Q: What does PET-OMat-S (machine-learned potential) give for HgTe3Zn2 (I-4m2)?
A: The formation enthalpy is -0.36 eV/atom.

Task: estimate the DFT-PBE result for CHfN3V3 (P4mm) (remark: doubtful: it includes the strain energy of another functional's geometry).
Answer: formation enthalpy -0.98 eV/atom

Task: estimate the DFT-r2SCAN result for SSeZn2 (P-6m2).
Answer: formation enthalpy -0.56 eV/atom

Q: What does WC give for AgS2Sc (P3m1) (remark: doubtful: it includes the strain energy of another functional's geometry)?
A: The formation enthalpy is -1.25 eV/atom.

Task: estimate the DFT-PBEsol result for AgAuInPd (P3m1).
Answer: formation enthalpy -0.08 eV/atom

Task: estimate the PET-OMat-S+D3(BJ) (machine-learned potential) result for InPS4 (I-4).
Answer: formation enthalpy -0.48 eV/atom

Task: estimate the PET-OMat-S+D3(BJ) (machine-learned potential) result for half-Heusler titanium cobalt antimonide.
Answer: formation enthalpy -0.70 eV/atom

Task: estimate the PET-OMAD-S (machine-learned potential) result for ScInYN3 (P3m1).
Answer: formation enthalpy -1.24 eV/atom

Task: estimate the DFT-PBEsol result for LaZn (Pm-3m).
Answer: formation enthalpy -0.28 eV/atom
Experimentally, LaZn (Pm-3m) has a formation enthalpy of -60 kJ/mol (give or take 0.053, at 298 K, by solution calorimetry in tin).

Q: What does DFT-PBEsol give for CuNb (P63/mmc)?
A: The formation enthalpy is 0.58 eV/atom.

Q: What does DFT-PBEsol give for CrPb2 (P6222)?
A: The formation enthalpy is 0.59 eV/atom.

Q: What does AM05 give for HgS3Zn2 (P3m1)?
A: The formation enthalpy is -0.49 eV/atom.

Q: What does PET-MAD-S 1.6 (machine-learned potential) give for GaAl2InN4 (I-42m)?
A: The formation enthalpy is -0.98 eV/atom.

Task: estimate the DFT-PBEsol result for LaNb2O8Y (C2).
Answer: formation enthalpy -3.27 eV/atom

Q: What does rSCAN give for HgSeTe2Zn2 (I-4m2) (remark: doubtful: it includes the strain energy of another functional's geometry)?
A: The formation enthalpy is -0.49 eV/atom.

Q: What does optB88-vdW give for WMoN (I41md)?
A: The formation enthalpy is -0.31 eV/atom.

Task: estimate the SCAN result for Ag2AuSn (P3m1) (remark: doubtful: it includes the strain energy of another functional's geometry).
Answer: formation enthalpy 0.10 eV/atom

Task: estimate the PET-MAD-S 1.6 (machine-learned potential) result for NbW3 (Pm-3m).
Answer: formation enthalpy 0.55 eV/atom

Task: estimate the AM05 result for LiAg7 (Fm-3m).
Answer: formation enthalpy -0.06 eV/atom

Task: estimate the DFT-r2SCAN result for C2SiW (R3m).
Answer: formation enthalpy 0.24 eV/atom

Task: estimate the MACE-MPA-0 (machine-learned potential) result for C3MoNbTa (I4mm).
Answer: formation enthalpy -0.38 eV/atom

Q: What does DFT-r2SCAN give for CHfN2Zr2 (P3m1)?
A: The formation enthalpy is -1.69 eV/atom.

Task: estimate the DFT-PBEsol result for CMoW (P3m1).
Answer: formation enthalpy -0.09 eV/atom

Task: estimate the MACE-MPA-0 (machine-learned potential) result for AlInO3 (R3m).
Answer: formation enthalpy -2.41 eV/atom

Task: estimate the DFT (LDA) result for Cu2ZnZr (Fm-3m).
Answer: formation enthalpy -0.26 eV/atom

Q: What does optB88-vdW give for NbSi4Ta (P4/mmm) (remark: doubtful: it includes the strain energy of another functional's geometry)?
A: The formation enthalpy is -0.29 eV/atom.

Task: estimate the SevenNet-0 (machine-learned potential) result for In2BPAs2 (I-4m2).
Answer: formation enthalpy 0.03 eV/atom

Task: estimate the DFT-r2SCAN result for Al2As3Ga (P3m1).
Answer: formation enthalpy -0.57 eV/atom

Task: estimate the DFT-PBEsol result for shandite (Ni3Pb2S2).
Answer: formation enthalpy -0.38 eV/atom

Q: What does DFT-PBEsol give for Li7Mg (P-6m2)?
A: The formation enthalpy is -0.02 eV/atom.

Task: estimate the DFT (LDA) result for N2VZr (R-3m).
Answer: formation enthalpy -1.73 eV/atom

Task: estimate the LAK result for Ag3Ti (I4/mmm) (remark: doubtful: it includes the strain energy of another functional's geometry).
Answer: formation enthalpy 0.34 eV/atom